Compound, Symmetry, Case, Functional, Remark, Result, expt.
cubic Tl2SiF6, Fm-3m, -, LDA, -, ε∞ (isotropic average) 2.683; n∞ (orientational average) 1.638; birefringence Δn (ne − no) 0.000, "refractive index 1.546 (powder, at 589 nm, grain immersion in white light)"
monoclinic Mg2CdZnO4, Pm, "under biaxial strain of +1.6% in the (001) plane, other dimensions fixed", PBEsol, doubtful, ε∞ (isotropic average) 4.245; n∞ (orientational average) 2.060, -
CuAsPCl, P3m1, -, PBE+D3(BJ), doubtful, ε∞ (isotropic average) 18.01; n∞ (orientational average) 4.244, -
rhombohedral NaBiO3, R3c, relaxed from R3c, PBEsol, doubtful, ε∞ (isotropic average) 7.218; n∞ (orientational average) 2.687, -